DFT results

compound, symmetry, case, theory, remark, result, lab value
UO2(SO4), P-1, -, r2SCAN+rVV10, -, volume 14.3 Å³ per atom, UO2(SO4) (P21/c): volume 15.08 Å³/atom (diffraction)
L12 TiPt3, Pm-3m, -, DFT (r2SCAN), -, net magnetic moment 0.00 μB per atom, -
orthorhombic WO2, Pnma, (101) surface, r2SCAN+U, -, surface energy 1.71 J/m², -
TaBO4, I41/amd, pH: 7, "a Pourbaix diagram (r2SCAN, with tabulated energies of ions and oxides)", -, "driving force to decompose in water at pH 7 and 1.23 V 0.02 eV per atom; share of its atoms other than O and H that dissolve or leave as gas at pH 7 and 1.23 V 50 %; volume of the solids with oxygen that it turns into at pH 7 and 1.23 V, over its own 0.8", -
LiCuSi2B12, R3m, -, hybrid DFT (HSE06), -, calculated least direct gap 2.17 eV, -
Cd14SiTe16, I-42m, -, r2SCAN+rVV10, -, density 5.70 g/cm³; energy above competing phases 40 meV/atom; cohesive energy 2.48 eV/atom, -
CdIn2GeN4, I-42m, (001) facet, DFT (r2SCAN), may be polar, surface energy 1.70 J/m², -
CaY2ThTe6, P-31m, -, r2SCAN+rVV10, -, density 5.60 g/cm³; cohesive energy 4.83 eV/atom, -
MnTi7O16, P-1, (2-12) surface, DFT (r2SCAN), with the H2O split, adsorption energy of H2O on a metal or metalloid ion -1.70 eV; adsorption energy of H2O on a metal or metalloid ion less that of NH3 0.26 eV, -
BiV3O9, C2221, -, r2SCAN+rVV10, -, volume 14.9 Å³ per atom, -
Ti16Ru15Sb, Fm-3m, -, DFT (PBEsol), -, bulk modulus 224 GPa, -
FeCu2Al7, P4/mnc, -, hybrid DFT (HSE06), -, calculated band gap 0.00 eV, -
Ba3HgNb2O9, P-3m1, -, DFT (r2SCAN), -, formation energy -2.80 eV per atom, -
Ti4WC4N, R-3m, -, DFT (r2SCAN), -, density 7.24 g/cm³; energy above competing phases 51 meV/atom; cohesive energy 7.19 eV/atom; states at Fermi level 0.33 per eV per atom, -
CeTh3O8, R-3m, -, DFT (r2SCAN), -, shear modulus 89 GPa; Young's modulus 233 GPa, -
CaMg7Ni2O10, C2/m, "(001) surface, against: Si", r2SCAN+U+rVV10, -, semilocal ionisation energy 4.49 eV; semilocal electron affinity 0.63 eV, -